First-principles data

compound	space group	case	method	remark	result	observed
zinc-blende GaP(110) surface	F-43m	9.6 Å thick film	DFT (PBEsol)	-	electron affinity 4.5 eV	electron affinity 3.74 eV ((110) face, photoemission ionisation energy less the band gap)
delta-WN	P-6m2	(11-20) surface, 5.7 Å film	DFT (PBEsol)	doubtful	density of states within about 0.2 eV of the Fermi level 0.334 states/eV per atom	-
ScIn<sub>3</sub>Si<sub>4</sub>O<sub>14</sub>	C2	-	HSEsol	-	calculated band gap 5.0 eV	-
PbMgSeTe(11-20) surface	R3m	6.4 Å thick film	hybrid DFT (HSE06)	-	electron affinity 3.7 eV	-